DFT-PBE gives the thulium nickel boride Tm2Ni17B3 (space group R-3m) an E_form of -0.2 eV atom⁻¹.
Measurements on Hg2WO4 (phase not stated) find a formation enthalpy of -958 kJ/mol, or -1.42 eV/atom (298 K). AM05 gives Hg2WO4 (space group C2/c) (remark: doubtful: it includes the strain energy of another functional's geometry) an E_form of -1.3 eV atom⁻¹.
DFT (LDA) gives Na2Cd3Te4 (space group P-43m) an E_form of -0.5 eV atom⁻¹.
DFT-r2SCAN predicts that the Pd-Au-In-Sn compound Pd3Au2InSn2 (space group Pmm2) (remark: doubtful: it includes the strain energy of another functional's geometry) has an E_form of -0.3 eV atom⁻¹.
DFT-PBEsol predicts that Ga2NP (space group P-3m1) has an E_form of 0.2 eV atom⁻¹.
PW91 predicts that AlB2N2As (space group Cm) (remark: doubtful: it includes the strain energy of another functional's geometry) has an E_form of -0.7 eV atom⁻¹.
DFT-PBEsol predicts that Al2PSb (space group R-3m) has an E_form of -0.2 eV atom⁻¹.
In experiments on Zn3P2 (P42/nmc), the formation enthalpy is -160 kJ/mol (298 K, thermochemical tables). DFT-PBEsol gives zinc phosphide (space group P-3m1) an E_form of -0.1 eV atom⁻¹.
When RuS2 (laurite, Pa-3) is measured, the formation enthalpy is -47.7 kcal/mol. PBE+D3(BJ) predicts that ruthenium disulfide (space group P63/mmc) has an E_form of -0.2 eV atom⁻¹.
DFT-PBE predicts that the Li-Cu compound LiCu (space group Pm-3m) has an E_form of 0.0 eV atom⁻¹.
DFT-PBE gives ordered ReSe0.5Te1.5 (space group P3m1) (remark: doubtful: it includes the strain energy of another functional's geometry) an E_form of 0.2 eV atom⁻¹.
DFT-r2SCAN gives the manganese cobalt tin antimonide Mn2Co4SnSb (space group R-3m) (remark: doubtful: it includes the strain energy of another functional's geometry) an E_form of -0.2 eV atom⁻¹.